Computed values

Compound; Space group; Case; Functional; Result; measured
Sr3BaS4; Pm-3m, No. 221; -; DFT-HSE06; calculated minimum direct energy gap 3.226 eV; -
rhombohedral KNbO3; R3m; +1.5% shear strain between [11-20] and [1-100]; r²SCANh; "calculated minimum direct energy gap 4.442 eV; energy difference ΔE with respect to the unstrained lattice 0.700 meV/atom; shear stress 1.151 GPa"; -
Pb2CaS3; P-3m1, No. 164; -; DD-r²SCANH; calculated minimum direct energy gap 1.976 eV; -
Cs2SiH6; Fm-3m, No. 225; -; LDA (VWN); calculated minimum direct energy gap 2.410 eV; -
Na2SrSnBr6; R3, No. 146; same cell size and shape as Na2CaSnBr6; DFT-r2SCAN; calculated minimum direct energy gap 3.761 eV; -
AuPS2; Cm, No. 8; uniaxial [001] strain of +2.4%; HSE06+D3; "calculated minimum direct energy gap 1.224 eV; energy difference ΔE with respect to the unstrained lattice 2.026 meV/atom; uniaxial stress (tension positive) 1.284 GPa"; -
rubidium hexafluorotantalate(V); Fm-3m, No. 225; -; DFT-HSE06; calculated minimum direct energy gap 8.810 eV; -
RbInAsH; P3m1; -; DFT-HSE06; calculated minimum direct energy gap 1.437 eV; -
Sc3In2N5; Immm, No. 71; -; DFT-HSE06; calculated minimum direct energy gap 2.304 eV; -
monoclinic Y2O3; C2/m; +0.75% uniaxial strain along [100]; DD-RSH-CAM; calculated minimum direct energy gap 7.302 eV; unstrained Y2O3 (Ia-3): band gap 5.6 eV (approximate)
SrNbNO2; I4cm; -1% uniaxial strain along [110]; DFT-HSE06; "calculated minimum direct energy gap 3.022 eV; energy difference ΔE with respect to the unstrained lattice 1.015 meV/atom; uniaxial stress (tension positive) -2.470 GPa"; unstrained SrNbNO2 (perovskite, I4/mcm): band gap 1.8 eV (powder, UV-vis diffuse reflectance spectroscopy)
Li2AgAsS4; I-42m, No. 121; (100) biaxial strain, ε = +4.5%; DFT-HSE06; calculated minimum direct energy gap 2.748 eV; -
InAl5N4As2; R3, No. 146; (0001) biaxial strain, ε = +0.8%; mBJ; calculated minimum direct energy gap 2.317 eV; -
MgHg4STe4; Imm2, No. 44; uniaxial [001] strain of -2%; DFT-HSE06; "calculated minimum direct energy gap 0.349 eV; energy difference ΔE with respect to the unstrained lattice 0.979 meV/atom; uniaxial stress (tension positive) -0.472 GPa"; -
Ba3SrNb2O9; P-3m1, No. 164; uniaxial [11-20] strain of +2%; evGW0@r²SCAN; calculated minimum direct energy gap 4.865 eV; -
CaGe4O9; C2; -; DFT-r2SCAN; calculated minimum direct energy gap 4.010 eV; -
Mo3WO12; Cm, No. 8; (001) biaxial strain, ε = -2.4%; DFT-HSE06; calculated minimum direct energy gap 1.857 eV; -
La2GaSbTe6; Cm, No. 8; -; r²SCAN+D3(BJ)-ATM; calculated minimum direct energy gap 0.697 eV; -
Ba4SeS2Te; Pmmm, No. 47; -; r²SCAN0+SOC; calculated minimum direct energy gap 3.349 eV; -
strontium selenate; I41/a, No. 88; biaxially strained by -2.25% in the (001) plane, cell otherwise fixed; B1WC; calculated minimum direct energy gap 5.748 eV; -
Cu2Lu2STe3; C2; -; DFT-HSE06; calculated minimum direct energy gap 1.269 eV; -
LiNbO3-type magnesium metasilicate; -; -; N12; calculated minimum direct energy gap 6.102 eV; MgSiO3 (enstatite, Pbca): band gap 8.8 eV (300 K, normal-incidence specular reflectance)
zirconium(IV) oxide; Pbca, No. 61; -; SCAN+rVV10; calculated minimum direct energy gap 4.332 eV; ZrO2 (monoclinic, P21/c): smallest direct gap 5.3 eV (electron energy loss spectroscopy)
Sc2SbAsO6; R3m, No. 160; (10-10) biaxial strain, ε = -0.8%; DFT-HSE06; "calculated minimum direct energy gap 5.237 eV; energy difference ΔE with respect to the unstrained lattice 0.789 meV/atom; mean in-plane stress σ_∥ (positive = tensile) -1.075 GPa"; -